DFT results

Task: estimate the PBE result for Ta₂Nb₂CN₃ in #187 (-0.8% (0001) biaxial strain).
Answer: cell length a 3.071 Å, c 10.74 Å, crystallographic density Dx 11.39 g cm⁻³, average nearest-neighbor distance ⟨dNN⟩ 2.205 Å, shortest center-to-vertex distance in the Ta coordination polyhedron 2.184 Å and longest center-to-vertex distance in the Ta coordination polyhedron 2.264 Å

Q: What does PBE give for Y₄Sc₃InN₈ in #10?
A: The hole effective mass mh* harmonically averaged over directions is 0.438 m_e.

Task: estimate the PBEsol result for anatase-type ZrO2 in I41/amd (-1% biaxial strain in the (110) plane).
Answer: min. optical phonon freq. at Γ (imag. as negative) 114.5 cm-1, average high-frequency dielectric constant 4.482 and n_avg (long-wavelength limit, mean over directions) 2.117
Measurements on unstrained ZrO2 (cubic, Fm-3m) find a refractive index of 2.18 (single crystal, at 589 nm, synthetic gem cubic zirconia). Measurements on unstrained ZrO2 (phase not stated) find an electronic permittivity of 4.8 (refractive index squared).

Q: What does HSE06 give for a nanosheet of Al₃In₂GaSe₆Te₃ (remark: doubtful)?
A: The CBM depth below vacuum is 4.6 eV.

Task: estimate the PET-OMAD-S (machine-learned potential) result for B2 ScRu in #221 (+3% (111) biaxial strain).
Answer: E_strained − E_unstrained 15.21 meV atom⁻¹ and mean in-plane stress σ∥ (positive = tensile) 5.153 GPa

Task: estimate the revPBE result for a nanosheet of TiVPbS₆ (constrained to the TiVSnS₆ lattice).
Answer: calculated VBM–CBM gap 0.0 eV

Task: estimate the SCAN result for Ta5WN3 in Cm (-3% biaxial strain in the (100) plane).
Answer: mean density of states in a window of roughly ±0.2 eV centred on EF 0.399 states/eV per atom

Task: estimate the PBE result for rock-salt InN in Fm-3m (remark: without LO-TO splitting).
Answer: maximum zone-center phonon frequency (no LO-TO splitting) 242 cm-1
When InN (F-43m) is measured, the highest zone-centre phonon is 457 cm⁻¹ (film, Raman scattering).

Q: What does rSCAN give for D023-ZrGa₃?
A: The calculated VBM–CBM gap is 0.0 eV.

Q: What does PBE give for ScFeAl in #38?
A: The E_f is -0.4 eV per atom.

Task: estimate the PET-MAD-S 1.6 (machine-learned potential) result for CdSnHg₂Se₄ in #47.
Answer: E_f -0.3 eV per atom

Task: estimate the MACE-MPA-0+D3(BJ) (machine-learned potential) result for YScAl₂O₆ in #164.
Answer: min. optical phonon freq. at Γ (imag. as negative) 122.5 cm-1

Q: What does PBEsol give for a sheet of Mo2SSe3 (-1% uniaxial strain in its plane, at right angles to a shortest lattice vector) (remark: doubtful)?
A: The CBM depth below vacuum is 3.7 eV.

Q: What does PBEsol give for a nanosheet of Bi₂InSbTe₆ (remark: doubtful)?
A: The CBM depth below vacuum is 4.6 eV.

Q: What does PBEsol give for half-Heusler ThNiSn?
A: The atomic volume is 23 Å³ per atom.
Experimentally, ThNiSn (F-43m) has a volume of 23.35 Å³/atom (diffraction).

Q: What does PET-OMAD-S (machine-learned potential) give for Al₂NP in #156 (remark: without LO-TO splitting)?
A: The maximum zone-center phonon frequency (no LO-TO splitting) is 655 cm-1.